Calculations on Ba2Ni in R-3m with HSE yield a density of states within about 0.4 eV of the Fermi energy of 0.535 states/eV per atom. With PET-OMat-S (machine-learned potential), we obtain for Al2BAs3 in P3m1, No. 156 (at 3 gigapascals) an orientation-averaged phonon thermal conductivity at 300 K of 32.01 W m-1 K-1, a lattice thermal conductivity κ⊥ (normal to c) at 300 K of 34.89 W m-1 K-1, a lattice contribution to the c-axis thermal conductivity at 300 K of 26.24 W m-1 K-1 and an average lattice thermal conductivity of the isotopically pure crystal at 300 K of 32.18 W m-1 K-1. Calculations on Ca3Al2Te6 (calcium aluminum telluride) in R3, No. 146 (-1% equibiaxial strain in (0001)) with PBEsol+D3 yield a calculated direct band gap of 1.112 eV. Experiment gives NaS (R-3m) a volume of 26.23 Å³/atom (diffraction). Calculations on β-NaS in P63/mmc with OFR2 yield an atomic volume of 20.9 Å3/atom. Calculations on CsIrS2 (cesium iridium sulfide) in P-3m1, No. 164 with optB86b-vdW yield an E_f of -0.79 eV/atom. Calculations on Mo6Mn4CoPd in I4/mmm with PET-OMat-S (machine-learned potential) yield an elastic stiffness coefficient c44 of 91.96 GPa, a VRH Poisson's ratio of 0.359, an aggregate compressional wave velocity VP of 5.866 km s⁻¹, a shear sound speed (polycrystalline) of 2.748 km s⁻¹ and an elastic-constant Debye temperature TD of 384.9 K. Calculations on Ti2AlC (titanium aluminum carbide) in R-3m, No. 166 with r²SCAN+rVV10 yield an atomic volume of 13.8 Å3/atom. Calculations on SrPdP in P63/mmc with PET-OMAD-S (machine-learned potential) (remark: without LO-TO splitting) yield a highest optical phonon frequency at Γ of 319 cm⁻¹. Calculations on Mg2GaSbN4 in Pmn2_1, No. 31 with r²SCAN+D3(BJ) yield a CBM effective mass of 0.19 m_0. With HSE, we obtain for InScB2N4 in I-42m, No. 121 (remark: doubtful: it includes the strain energy of another functional's geometry) an E_f of -0.40 eV/atom. Calculations on Cd2Hg2SeS2Te in Pm, No. 6 (+2% [010] uniaxial strain) with GGA-PBEsol yield an elastic strain energy of 1.495 meV per atom and a uniaxial stress σ (positive in tension) of 0.854 GPa. Measurements on unstrained AgGaS2 (I-42d) find a = 5.755 Å. Measurements on unstrained AgGaS2 (chalcopyrite, I-42d) find a density of 4.72 g/cm³ (X-ray). Calculations on tetragonal silver gallium disulfide (-3% equibiaxial strain in (001)) with r²SCAN yield an a of 5.583 Å, a lattice parameter c of 10.85 Å, a theoretical density of 4.747 g/cm³, an average nearest-neighbor distance of 2.341 Å, a minimum first-shell distance around S of 2.281 Å and a distance from sulfur to the furthest atom in its first coordination sphere of 2.521 Å.